r²SCAN+rVV10 predicts that Pt3P7 (P1) has a mean atomic volume of 16 Å³/atom.

r²SCAN gives Si$_{5}$Sr$_{3}$Tm$_{2}$ (Cmcm, No. 63) a mean atomic volume of 27 Å³/atom.

r²SCAN+rVV10 gives FeInIrS5 (P-1) a mean atomic volume of 19 Å³/atom.

r²SCAN gives CHf$_{2}$Ta (P2$_{1}$/m, No. 11) a mean atomic volume of 17 Å³/atom.

r²SCAN+U predicts that CaFeO$_{4}$Ru (Pnma, No. 62) has a mean atomic volume of 11 Å³/atom.

r²SCAN predicts that CsMgMnSb2 (P42/mmc) has a mean atomic volume of 33 Å³/atom.

r²SCAN+rVV10 gives AlCd$_{4}$PTe$_{4}$ (F$\bar{4}$3m, No. 216) a mean atomic volume of 40 Å³/atom.

r²SCAN predicts that GeIn$_{2}$Ti (Pmmn, No. 59) has a mean atomic volume of 21 Å³/atom.

r²SCAN+U gives MnF2 (P63mc) a mean atomic volume of 13 Å³/atom. Experiment gives MnF2 (P42/mnm) a volume of 13.11 Å³/atom (diffraction).

r²SCAN+rVV10 gives F$_{6}$OSiTi (P2$_{1}$, No. 4) a mean atomic volume of 13 Å³/atom.

PBEsol gives Mn2Al (Fd-3m) a mean atomic volume of 12 Å³/atom.

r²SCAN gives Al$_{2}$C (I4$_{1}$/amd, No. 141) a mean atomic volume of 12 Å³/atom.

r²SCAN+rVV10 predicts that AlInNbSe$_{5}$ (C2, No. 5) has a mean atomic volume of 26 Å³/atom.

r²SCAN+U+rVV10 gives O1-nickel(IV) oxide a mean atomic volume of 10 Å³/atom.

r²SCAN+rVV10 gives MgMo$_{2}$Se$_{7}$ (P1, No. 1) a mean atomic volume of 23 Å³/atom.

r²SCAN gives C$_{2}$Cr$_{5}$Se (P1, No. 1) a mean atomic volume of 12 Å³/atom.

r²SCAN+rVV10 predicts that ZnGa2SiS6 (Pnc2) has a mean atomic volume of 21 Å³/atom.

r²SCAN+U gives Cu15Fe3Sc16AlSnO38N (P3) a mean atomic volume of 12 Å³/atom.

r²SCAN+rVV10 gives As$_{5}$LaW$_{2}$ (P$\bar{1}$, No. 2) a mean atomic volume of 21 Å³/atom.

r²SCAN gives In2TaO5 (P-1) a mean atomic volume of 13 Å³/atom.

r²SCAN gives Mg$_{5}$Ni$_{3}$O$_{8}$ (I4/mmm, No. 139) a mean atomic volume of 9 Å³/atom.

r²SCAN predicts that As$_{2}$LiMnNa$_{2}$ (Ibam, No. 72) has a mean atomic volume of 21 Å³/atom.

r²SCAN gives FeHfSi$_{3}$ (Cmmm, No. 65) a mean atomic volume of 15 Å³/atom.

r²SCAN+U gives Hf$_{2}$NiO$_{5}$ (C2/m, No. 12) a mean atomic volume of 12 Å³/atom.